With DFT (r2SCAN), we obtain for TaOS (No. 65) a formation energy of -1.88 eV/atom.
Calculations on AuCl (No. 141) with MACE-MPA-0 (machine-learned potential) yield a volume of 29.3 Å³/atom.
With DFT (PBEsol), we obtain for NbRu3Al2 (No. 65) ([001] axis strained uniaxially by +2.4%) a volume of 14.1 Å³/atom.
With DFT (PBEsol), we obtain for Li2RhGa (No. 216) (+3% (001) biaxial strain, out-of-plane dimension fixed) a density of states within about 0.2 eV of the Fermi level of 0.345 states/eV per atom, a mean Fermi velocity of 7.439 10⁵ m/s and a mean in-plane stress, positive in tension of 5.181 GPa.
Calculations on MgZn5O6 (R3) (+1% biaxial strain in the (0001) plane) with DFT (PBE) yield a mean electron effective mass of 0.19 m_e.
Calculations on γ-InSe (R3m) with PBE+D3(BJ) yield a formation energy of -0.47 eV/atom. When it is measured, the formation enthalpy is -118 kJ/mol (at 298 K).
With DFT (PBE), we obtain for LiMg14Hf (No. 38) (remark: doubtful: it includes the strain energy of another functional's geometry) a formation energy of 0.05 eV/atom.
Calculations on InN (F-43m) (-3% biaxial strain in the (001) plane, other dimensions held) with PBE+D3(BJ) (remark: without LO-TO splitting) yield a highest zone-center phonon frequency of 506 cm-1. In the lab, InN (F-43m) shows a highest zone-centre phonon of 457 cm⁻¹ (film, Raman scattering).
With PBE+D3(BJ), we obtain for TaReS2Te2 (No. 187) a density of states within about 0.2 eV of the Fermi level of 0.584 states/eV per atom.
With DFT (PBE), we obtain for W2MoSi6 (No. 21) (+0.8% isotropic strain within the (001) plane) a volume of 13.7 Å³/atom.
Calculations on RuCo2IrSi8 (No. 47) (under an applied pressure of 12 GPa) with DFT (r2SCAN) yield a density of states within about 0.4 eV of the Fermi level of 0.295 states/eV per atom.
Calculations on Co2Pt2PdNi (No. 12) (+1% isotropic strain within the (001) plane) with BLYP yield a calculated band gap of 0.00 eV.
Calculations on ordered MoS1.5Se0.5 (No. 164) with r2SCAN+rVV10 yield a calculated band gap of 0.64 eV. Experiment gives MoS1.5Se0.5 (alloy, P63/mmc) an optical gap of 1.79 eV (1 layer, photoluminescence).
Calculations on BaAg2Ga (No. 166) with r2SCAN+D3(BJ) yield a density of states within about 0.2 eV of the Fermi level of 0.508 states/eV per atom and a mean Fermi velocity of 5.985 10⁵ m/s.
Calculations on SnGe2SiO8 (No. 6) ([010] axis strained uniaxially by -1.5%) with rSCAN yield a hole mass (harmonic mean over directions) of 1.388 m_e.
With GW (G0W0@PBE), we obtain for antifluorite Rb2S (Fm-3m) a calculated band gap of 3.49 eV.